How well do first-principles methods describe RuO2 (P42/mnm)?

Lattice constant c: calculated: r2SCAN+rVV10 3.108 Å; r²SCAN 3.108 Å; revTPSS 3.119 Å; r2SCANh 3.107 Å; HSEsol 3.079 Å; rVV10 3.157 Å; GGA-PBEsol 3.093 Å; GGA-PBE 3.12 Å; B3LYP 3.128 Å; MS2 3.115 Å; DFT-LDA 3.074 Å; HSE06+D3 3.087 Å; HSE 3.095 Å; vdW-DF-cx 3.106 Å | expt.: 3.106 Å (tetragonal); 3.11 Å (tetragonal)
Density: calculated: HSE 7.06 g/cm³; r2SCAN+rVV10 7.08 g/cm³; GGA-PBEsol 7.166 g/cm³; GGA-PBE 6.918 g/cm³; r²SCAN 7.064 g/cm³; DFT-LDA 7.339 g/cm³; vdW-DF-cx 7.11 g/cm³ | expt.: 7.05 g/cm³; 6.97 g/cm³ (tetragonal, relative density); 7.06 g/cm³
Thermal expansion at 300 K: calculated: PET-OMAD-S (machine-learned potential) 2.914 10⁻⁶/K; GGA-PBEsol 3.153 10⁻⁶/K; r²SCAN 4.6 10⁻⁶/K | expt.: 3.6 10⁻⁶/K (polycrystal, 293 K)
Highest zone-center phonon (calculated without LO-TO splitting): calculated: revTPSS 704 cm⁻¹; GGA-PBE 679.4 cm⁻¹; BEEF-vdW 660 cm⁻¹; r²SCAN 710.6 cm⁻¹; GGA-PBEsol 715.8 cm⁻¹; PET-MAD-S 1.6 (machine-learned potential) 697.9 cm⁻¹; PBE0 796 cm⁻¹; PBE+D3 698 cm⁻¹; MACE-MPA-0 (machine-learned potential) 571.3 cm⁻¹; GFN1-xTB (tight binding) 532.4 cm⁻¹; RPBE 654 cm⁻¹; DFT-LDA 740.3 cm⁻¹; HSE 716.5 cm⁻¹; revPBE+D3 700 cm⁻¹ | expt.: 716 cm⁻¹ (rutile, single crystal, B2g, highest of Raman-active modes only, Raman scattering)
Formation energy: calculated: HSE -1.087 eV/atom; vdW-DF3-opt2 -1.221 eV/atom; PBE0 -1.115 eV/atom; r2SCAN+D3(BJ) -1.19 eV/atom; GAM -0.692 eV/atom; r²SCAN -1.193 eV/atom; HSEsol -1.148 eV/atom; BEEF-vdW -0.994 eV/atom; GGA-PBE -1.025 eV/atom; DFT-LDA -1.507 eV/atom; SCAN+rVV10 -1.295 eV/atom; SevenNet-l3i5 (machine-learned potential) -0.989 eV/atom; r2SCAN+D4 -1.231 eV/atom; SevenNet-0 (machine-learned potential) -1.027 eV/atom | expt.: -305.1 kJ/mol, or -1.054 eV/atom (formation enthalpy, 298 K, Kubaschewski thermochemical tables); -72 kcal/mol, or -1.04 eV/atom (formation enthalpy, 298 K)
Resistivity at 300 K: calculated: r²SCAN 32.05 μΩ cm; GGA-PBEsol 39.6 μΩ cm | expt.: 36.1 μΩ cm (single crystal, 300 K)